Crystal	Symmetry	System	Method	Remark	Result	observed
In2Al5GaB2P10	Cm	-	HSE	-	computed band-gap energy 1.05 eV	-
UFe₂B₆	Immm	Se-for-B substitution (3-fold site), 1 in 18	HSE	-	mean density of states in a window of roughly ±0.4 eV centred on EF 0.223 states/eV per atom; spin polarization near the Fermi level -11.26 %; M_tot per cell 13.5 μB; largest on-site spin moment 1.652 μB	-
La₂TaN₃O	Immm	neutral vacant Ta site, 35-atom cell	optPBE-vdW	doubtful: the moment doesn't fit the electron count, so bands are partly filled on this k-mesh	computed widest band gap in the vicinity of the Fermi level 1.102 eV; computed energy of the lowest unoccupied state relative to the highest occupied state 0.000 eV	-
Ir4Zn3Si	I4/mmm	-	LDA	-	mean density of states in a window of roughly ±0.4 eV centred on EF 0.320 states/eV per atom	-
Hf₂Mo₂C₃	P1̄	-	GGA-PBEsol	-	mean density of states in a window of roughly ±0.4 eV centred on EF 0.398 states/eV per atom	-
Ca₆Sn₂O	P3̄m1	-	GGA-PBEsol	-	lowest zone-center optical phonon frequency (negative if imaginary) 51.84 cm-1	-
Ti₃N	R3̄c	(101̄0) surface plane, 7.3 Å film	vdW-DF3-opt1	-	computed band-gap energy 0.00 eV	-
Ca₂PN₃	Cmce	(001) surface plane, 5.6 Å film	r2SCAN+D3(BJ)	-	CBM depth below vacuum 1.55 eV	-
BaSr₂CaSb₂O	I4mm	(100) surface plane, 4.9 Å film	LDA	doubtful: it includes the strain energy of another functional's geometry	surface energy γ 0.69 J/m²	-
Zr₃S	P1	neutral interstitial Ar, 32-atom cell	HSE	-	mean density of states in a window of roughly ±0.4 eV centred on EF 0.565 states/eV per atom	-
Hf₃Rh₂CuGaAl₂	Amm2	(010) surface plane, 18.5 Å film	GGA-PBEsol	-	computed band-gap energy 0.00 eV	-
Cu₂ZrS₃	P2₁/m	-	MACE-MPA-0+D3(BJ) (machine-learned potential)	doubtful: this method may have relaxed the cell to another structure than the given one	cell volume per atom 17.7 Å3/atom	-
ordered Zr₀.₂₅Ti₀.₇₅Au	P4mm	-	HSEsol	-	mean density of states in a window of roughly ±0.4 eV centred on EF 0.391 states/eV per atom	-
ordered Mg₀.₅Zn₀.₅Ga₂Se₃Te	C2	-	PET-OMat-S (machine-learned potential)	-	S-wave velocity of the polycrystalline material 2.064 km/s; Debye temperature (elastic) 226.0 K	-
Ba3MgGe2	Ibam	(010) surface, 23.0 Å film	HSE	-	computed band-gap energy 0.49 eV	-
Mn₃PtS₈	R3̄m	sheet, 1 layer	r²SCAN	doubtful	me* 0.59 mₑ	-
PtSn₂	P2₁/c	(001) surface plane, 12.0 Å film	r²SCAN	-	surface energy γ 0.79 J/m²	-
BaCaRuAlO6	F-43m	-	GGA-PBEsol	not the ground state; doubtful: the cell and its end members may not have kept one structure	excess enthalpy over a mechanical mixture of Fm3̄m Ba₂RuAlO₆ and Fm3̄m Ca₂RuAlO₆ 20.75 meV/atom	-
AuPb₃	I4̄2m	(110) surface plane, 8.5 Å film	HSE12s	-	computed band-gap energy 0.00 eV	bulk AuPb3 (I-42m): band gap 0 eV (a metal, no gap)
Cu₃Si₂	R3̄m	neutral vacant Cu site (next to 6 Cu and 6 Si), 35-atom cell	vdW-DF3-opt2	-	mean density of states in a window of roughly ±0.4 eV centred on EF 0.309 states/eV per atom	-
Ti2Pd5	C2/c	(001) surface, 7.1 Å film	HSE	-	mean density of states in a window of roughly ±0.2 eV centred on EF 0.489 states/eV per atom	-
Y₄AlFe₃I₄	Cm	-	rev-vdW-DF2	-	formation energy -0.95 eV per atom	-
Sc2In2GaN5	R3m	C substituting for N (next to 6 Sc), 20% C	GGA-PBEsol	-	computed energy of the lowest unoccupied state relative to the highest occupied state 0.000 eV	-
Pb₅CdSe₃Te₃	Pmm2	neutral antisite Te on the Pb sublattice (site 1 of 5), 24-atom cell, from the pure elements	GGA-PBEsol	-	E_form 1.85 eV	-